Calculated properties

RuCuAl2 in Fm-3m; r2SCAN meta-GGA; electron-phonon coupling constant λ 0.355; electron mean free path at 300 K 9.763 nm
HfCu4ZnAl2 in P4/mmm; MACE-MPA-0 (machine-learned potential); elastic stiffness constant C44 78.14 GPa; Poisson's ratio (Hill) 0.329; polycrystalline longitudinal elastic wave velocity v_l 4.948 km/s; v_t (polycrystal) 2.498 km/s; Debye temperature (elastic) 344.2 K
Bi3SbTe4S2 in Pm; r²SCAN+D4; reciprocal of the direction-averaged inverse hole effective mass 0.193 m₀
MgCd2WO6 in R3, +4.5% shear strain between [0001] and [11-20]; PET-MAD-S 1.6 (machine-learned potential); energy difference ΔE with respect to the unstrained lattice 4.890 meV atom⁻¹; shearing stress (τ) 3.015 GPa
LaScNiCu in Amm2; PET-OMat-S (machine-learned potential) (remark: without LO-TO splitting); highest-frequency Γ mode without LO–TO splitting 193 cm^-1
Ir5Pt3 in P4/mmm, at 2.5 GPa; HSE06 hybrid DFT; density of states within about 0.2 eV of the Fermi energy 0.957 states/eV per atom
TaIr2 in Cmcm; PET-OMat-S (machine-learned potential); G_VRH 107.8 GPa; isotropic Young's modulus in the Voigt–Reuss–Hill (VRH) scheme 286.0 GPa; Poisson's ratio (Hill) 0.327; polycrystalline longitudinal elastic wave velocity v_l 4.573 km/s; v_t (polycrystal) 2.317 km/s; Debye temperature (elastic) 309.5 K
Pb2STe in R-3m, at 2 GPa; DFT-LDA; lowest zone-center optical phonon frequency (negative if imaginary) 65.34 cm^-1
B11 TiAu in P4/nmm; DFT (PBEsol); formation energy -0.47 eV atom⁻¹
LaAlCO in P63mc; DFT (PBEsol); conduction-band effective mass 0.52 m₀
Al5PBi2Sb2 in R3m; DFT (PBEsol); V/N 28.3 Å³ per atom
Ni4Zn3Al in I4/mmm; vdW-DF3-opt2; V/N 11.7 Å³ per atom
ordered AlP0.75As0.25 in R3m; GFN1-xTB (tight binding); G_VRH 35.52 GPa; isotropic Young's modulus in the Voigt–Reuss–Hill (VRH) scheme 90.96 GPa; elastic stiffness constant C11 124.5 GPa; elastic stiffness constant C12 45.52 GPa; elastic stiffness constant C13 37.09 GPa; elastic stiffness constant C33 132.6 GPa
YRuIrSi2 in I-4m2; HSE06 hybrid DFT; computed electronic band gap 0.00 eV
Lu6As2PSb3 in C2/m, on the lattice of La6As2PSb3; OFR2; density of states within about 0.4 eV of the Fermi energy 0.121 states/eV per atom
ordered BeSn0.5Si0.5P2 in I-4; PET-OMAD-S (machine-learned potential); lowest zone-center optical phonon frequency (negative if imaginary) 125.5 cm^-1
SO3 in P21/c, +3% shear strain between [001] and [010]; r²SCAN+D3(BJ); average nearest-neighbour interatomic distance 1.463 angstrom; shortest bond length from O to its first coordination sphere 1.407 angstrom; first-shell O bond distance (max.) 1.631 angstrom
rutile ruthenium(IV) oxide; revTPSS; V/N 10.5 Å³ per atom [measured: volume = 10.46 Å³/atom (diffraction)]
NbO2 (niobium dioxide) in R3m; optPBE-vdW; V/N 12.8 Å³ per atom [measured: NbO2 (I41/a): volume = 11.68 Å³/atom (diffraction)]
Sc2SbTe in R3m; HSE06 hybrid DFT; computed electronic band gap 0.00 eV
Heusler HfAu2In; HISS (remark: doubtful); ⟨v_F⟩ 10.32 10⁵ m/s
NiRu in P4/mmm; PET-OMat-S (machine-learned potential); lowest zone-center optical phonon frequency (negative if imaginary) 180.5 cm^-1
ScTi3Sb2P2 in P3m1; DFT (PBEsol); lowest zone-center optical phonon frequency (negative if imaginary) 91.70 cm^-1
SnPS3 in R-3; rVV10 (remark: without LO-TO splitting); highest-frequency Γ mode without LO–TO splitting 517 cm^-1
Mg3Hf2TiIr3Ga3 in Imm2, +1.2% biaxial strain in the (001) plane; DFT (PBEsol) (remark: doubtful); ε_s 36.3
NiGe (nickel germanide) in P213; r2SCAN meta-GGA; density 8.556 g cm⁻³; average nearest-neighbour interatomic distance 2.423 angstrom; lattice parameter a 4.672 angstrom; average distance from the Ni site to its 13 nearest neighbors 2.673 angstrom
ordered In0.5Ga0.5BiS in Cm, +2.25% shear strain between [001] and [010]; rVV10 (remark: without LO-TO splitting); highest-frequency Γ mode without LO–TO splitting 260 cm^-1
rock-salt InN in Fm-3m, -1.5% uniaxial strain along [110]; HSE06 hybrid DFT; V/N 12.4 Å³ per atom [measured: unstrained InN (P63mc): volume = 15.39 Å³/atom (diffraction)]
tetragonal palladium(II) oxide, +1% uniaxial strain along [001]; HSE06 hybrid DFT; V/N 12.4 Å³ per atom [measured: unstrained PdO (P42/mmc): volume = 12.23 Å³/atom (diffraction)]
Hf2Cu3Ga in R-3m; DFT (PBEsol); compression modulus 146 GPa
Bi2Se2IBr in Pm, +2.4% uniaxial strain along [001]; MACE-MPA-0+D3(BJ) (machine-learned potential) (remark: without LO-TO splitting); highest-frequency Γ mode without LO–TO splitting 174 cm^-1
ordered Ga0.4Al0.6P in R3m, at 2 GPa; HSE06 hybrid DFT; computed minimum direct energy gap 2.989 eV